r2SCAN+D4 run on Nb2I7Br in Cc finished: heat of formation = -0.65 eV/atom
r²SCAN run on NaMn2P2 in P-3m1 finished: mass density = 3.37 g/cm^3, energy relative to the most stable decomposition products = 59 meV per atom, cohesive energy E_c = 3.45 eV/atom, DOS at the Fermi level = 0.27 per eV per atom
r²SCAN run on Cs7Fe4As4Cl5 in P4/mmm finished: mass density = 4.56 g/cm^3, energy relative to the most stable decomposition products = 18 meV per atom, cohesive energy E_c = 3.38 eV/atom, DOS at the Fermi level = 0.19 per eV per atom
r²SCAN run on Cs3Sr2Cl7 in I4/mmm finished: heat of formation = -2.55 eV/atom
r²SCAN run on CsRhF4 in C2/c finished: heat of formation = -2.27 eV/atom
a study of an altermagnet's splitting in HSE06 (with r2SCAN's k-mesh correction) run on Cu2Mn2GeS5 in C2 (remark: from a coarse k-mesh) finished: mean altermagnetic spin-splitting energy calculated with the HSE06 hybrid functional = 0.039 eV
GGA-PBE run on HoAu4 in P21/m finished: mass density = 16.22 g/cm^3, DOS at the Fermi level = 0.33 per eV per atom
r²SCAN run on FeNiSi in P-62m finished: maximum atomic magnetic moment μ_max = 2.55 μ_B, J_s = 0.00 T, magnitude of the spin polarization at the Fermi level = 0.0 %, energy advantage of parallel spin alignment over the best alternative arrangement = -4.2 meV per magnetic atom
r2SCAN+U run on Na4CuNi3O8 in C2/m finished: heat of formation = -1.30 eV/atom
HSE run on GeSb2O6 in P312 finished: computed smallest direct gap = 3.25 eV
HSEsol run on caesium cadmium bromide (CsCdBr3) in Cmcm finished: computed E_g = 3.98 eV [experiment: CsCdBr3 (P63/mmc): optical gap 4.1 eV (experimental value quoted from earlier work)]
r2SCAN+rVV10 run on Si5As3H in P-3m1 finished: magnetic moment = 0.00 μB/atom
r2SCAN+U+rVV10 run on W2O3F6 in C2 finished: average volume per atom = 12.8 A^3/atom
r²SCAN run on NaSr2GdTe4 in R-3m finished: heat of formation = -1.67 eV/atom
GGA-PBE run on BaSmCuSe3 in Cmcm finished: average volume per atom = 27.0 A^3/atom
r²SCAN run on MnRhP in Pnma finished: heat of formation = -0.75 eV/atom